[DFT-PBEsol] Si₃N₄ (Fd-3m, no. 227), on the lattice of Ge3N4: calculated E_gap = 2.62 eV; vs experiment: unstrained Si3N4 (Fd-3m): band gap 5.05 eV
[rev-vdW-DF2] TiMg₂O₄ (Fd-3m, no. 227), on the lattice of Mg2SiO4: calculated E_gap = 4.76 eV
[DFT-HSE06] MoTe₂, isolated sheet: calculated E_gap = 1.68 eV
[DFT-PBEsol] H₂HgSnO₄ (Pmc2₁, no. 26), +2% biaxial strain in the (001) plane, other dimensions held (remark: doubtful: the gap is so narrow that the bands may be crossed or inverted): calculated E_gap = 0.09 eV
[DFT-PBEsol] MnSb (P6₃/mmc, no. 194), started as P63/mmc: calculated E_gap = 0.00 eV
[GW (G0W0 from PBEsol)] NbTaK₂O₆ (Fm-3m, no. 225): calculated E_gap = 2.85 eV; vs experiment: KTa0.5Nb0.5O3 (alloy): band gap 3.6 eV
[HSE06@PBE] rock-salt RbBr, -3% uniaxial strain along [001]: calculated E_gap = 5.47 eV; vs experiment: unstrained RbBr (NaCl structure, Fm-3m): band gap 7.2 eV
[DFT-HSE06] cubic perovskite BaGeO3 (Pm-3m), at 2 GPa: calculated E_gap = 0.52 eV
[HSE06@PBE] AsSbSTe₂ (R3m, no. 160) (remark: doubtful: the step to a band edge, which was taken from another method's bands, may not hold here): calculated E_gap = 0.39 eV
[PBE+D3(BJ)] cinnabar-type HgSe (P3221), -1% biaxial strain in the (0001) plane: calculated E_gap = 0.57 eV; vs experiment: unstrained HgSe (F-43m): band gap 0.0 eV (zero-gap material)
[DFT-r2SCAN] ZrSnO₃ (Pm-3m, no. 221), started as Pm-3m: calculated E_gap = 2.11 eV
[DFT-HSE06] SnSi3O8 (C2): calculated E_gap = 5.29 eV